First-principles data

| Crystal | Space group | Case | experiment | Functional | Result |
|---|---|---|---|---|---|
| Ti3VO8 | C2/m | +1.5% uniaxial strain along [010] | - | r2SCAN | maximum local spin moment 0.946 μ_B |
| B2 CoFe | Pm-3m | +1% uniaxial strain along [111] | unstrained CoFe (wairauite, Pm-3m): a = 2.86 Å, density 8.23 g/cm³ (calculated from X-ray cell) | PBEsol | unit-cell edge length a 2.804 Å; ρ 8.645 g/cm3; avg. NN distance r_NN 2.422 Å; minimum distance from Fe to its nearest neighbors 2.422 Å; maximum distance from Fe to its first-shell neighbors 2.448 Å; average lateral strain -0.230 % |
| BaPbSn2O6 | Amm2 | -1.6% biaxial strain in the (001) plane | - | PET-OMat-S (machine-learned potential) | atomic volume 14.2 Å3/atom |
| ScInGa₂O₆ | P-3m1, trigonal | - | - | LDA | calculated band-gap energy 1.78 eV |
| GeBiSbTe₄ | - | 2D form | - | LDA | VBM depth below vacuum 5.27 eV |
| Al3BN4 | P-43m | - | - | PBEsol | atomic volume 9.2 Å3/atom |
| lanthanum scandium oxide (LaScO₃) | P3m1, trigonal | lattice parameters set to LaLuO₃ values | unstrained LaScO3 (Pnma): band gap 6.0 eV (onset of optical conductivity) | PBE | calculated lowest direct band-gap energy E_dir 3.533 eV |
| ordered Sn₀.₂₅Ge₀.₇₅ | P3m1, trigonal | +1.5% biaxial strain in (11-20), no Poisson relaxation | - | LDA | calculated band-gap energy 0.00 eV |
| MnBi₂Te₄ | - | 2D form | - | PBE | unit-cell edge length a 4.340 Å; avg. NN distance r_NN 3.003 Å; geometric thickness (center to center of the outermost atoms) 10.89 Å; minimum distance from Mn to its nearest neighbors 2.934 Å; maximum distance from Mn to its first-shell neighbors 2.934 Å |
| InB₆As₇ | Fmm2, orthorhombic | - | - | PBE+D3 | atomic volume 20.2 Å3/atom |
| Ti₃SiGe₄ | P-43m, cubic | - | - | r2SCAN | calculated band-gap energy 0.00 eV |
| ordered Cs₀.₅Rb₀.₅F | P4/mmm, tetragonal | - | - | GW (G0W0@PBE) | calculated lowest direct band-gap energy E_dir 8.224 eV |
| Ge₃ZrSn₂O₉ | Cmmm, orthorhombic | - | - | r2SCAN | ρ 5.612 g/cm3; avg. NN distance r_NN 2.028 Å; unit-cell edge length a 5.747 Å; b lattice parameter 17.68 Å; unit cell dimension c 4.021 Å; mean distance d_avg of the 12 nearest atoms from the Ge site 2.879 Å |
| GeSi₁₁ | Cm, monoclinic | (001) plane strained biaxially by +1.2% | - | PBE | calculated lowest direct band-gap energy E_dir 0.933 eV |
| ordered Ga₀.₅Al₀.₅As | Pmn2₁, orthorhombic | - | - | PBE | ρ 4.327 g/cm3; avg. NN distance r_NN 2.481 Å; unit-cell edge length a 4.050 Å; b lattice parameter 7.010 Å; unit cell dimension c 6.665 Å; mean distance d_avg of the 4 nearest atoms from the As site 2.486 Å |
| Ga₂AlN₂P | P3m1, trigonal | (0001) plane strained biaxially by +1.5% | - | PET-MAD-S 1.6 (machine-learned potential) | strain energy per atom 4.925 meV per atom; mean in-plane stress (negative in compression) 3.755 GPa |